Calculated properties

| compound | symmetry | system | functional | remark | result | experiment |
|---|---|---|---|---|---|---|
| 4H-ZnS | P63mc | Ni substituting for Zn (site 2 of 2), 1 in 16 | HSE06 hybrid DFT | doubtful: the run may have ended in a false, metastable or unconverged electronic or spin state | calculated width of the largest electronic gap close to EF 1.602 eV; calculated occupied-unoccupied gap 0.000 eV | undoped ZnS (4H, P63mc): band gap = 3.85 eV |
| Cu1 Ga1 O6 Si2 | R3 | neutral gallium on the silicon site (site 2 of 2), supercell of 40 atoms | HSEsol | - | calculated width of the largest electronic gap close to EF 1.897 eV; calculated occupied-unoccupied gap 0.235 eV; net spin magnetic moment per cell 1 μ_B; maximum atom-resolved spin moment 0.280 μ_B | - |
| Ba4 Bi1 I5 | Immm | - | HSE06 hybrid DFT | - | calculated width of the largest electronic gap close to EF 1.855 eV; calculated occupied-unoccupied gap 1.855 eV | - |
| Cl6 K3 Y1 | R-3 | neutral neon in an interstitial position, supercell of 30 atoms | PBEsol0 | doubtful: the cell, or its vacuum, may be too small for this result | calculated width of the largest electronic gap close to EF 7.143 eV; calculated occupied-unoccupied gap 7.143 eV | - |
| Al1 Cl4 Cu1 | I-4 | zinc incorporated on the aluminum sublattice, 1 of 5 replaced | r2SCAN0 | - | calculated width of the largest electronic gap close to EF 4.423 eV; calculated occupied-unoccupied gap 0.668 eV; net spin magnetic moment per cell 1 μ_B; maximum atom-resolved spin moment 0.208 μ_B | undoped Al1 Cl4 Cu1 (P-42c): optical gap = 4.3 eV (powder, diffuse reflectance edge) |
| Y2ScN3 | Cmc21 | Cd substituting for Sc, 16.7% Cd | DFT-LDA | - | calculated width of the largest electronic gap close to EF 0.886 eV; calculated occupied-unoccupied gap 0.000 eV | - |
| Cd5 S5 Te1 Zn1 | Cm | indium incorporated on the cadmium sublattice (site 2 of 5), 10% In doping | HSE06 hybrid DFT | - | calculated width of the largest electronic gap close to EF 1.086 eV; calculated occupied-unoccupied gap 0.000 eV | - |
| Cs2 S2 Se1 | Cmc21 | neutral cesium vacancy (site 1 of 2), supercell of 40 atoms | mBEEF | - | calculated width of the largest electronic gap close to EF 1.690 eV; calculated occupied-unoccupied gap 0.000 eV | - |
| Ag2 S3 Si1 | P21/c | platinum incorporated on the silver sublattice (4-fold site), 1 of 8 replaced | DFT-LDA | doubtful: the moment doesn't fit the electron count, so bands are partly filled on this k-mesh | calculated width of the largest electronic gap close to EF 0.818 eV; calculated occupied-unoccupied gap 0.000 eV | - |
| NaMgLaTeO6 | P21/m | - | DD-r2SCANH | - | calculated width of the largest electronic gap close to EF 5.787 eV; calculated occupied-unoccupied gap 5.787 eV | - |
| B4 Mg1 | Pnma | - | r2SCAN meta-GGA | - | calculated width of the largest electronic gap close to EF 0.439 eV; calculated occupied-unoccupied gap 0.439 eV | - |
| Cd6 Mg1 S8 Zn1 | P-42m | neutral sulfur vacancy (next to 3 Cd and 1 Mg), supercell of 32 atoms | BEEF-vdW | - | calculated width of the largest electronic gap close to EF 1.522 eV; calculated occupied-unoccupied gap 1.522 eV | - |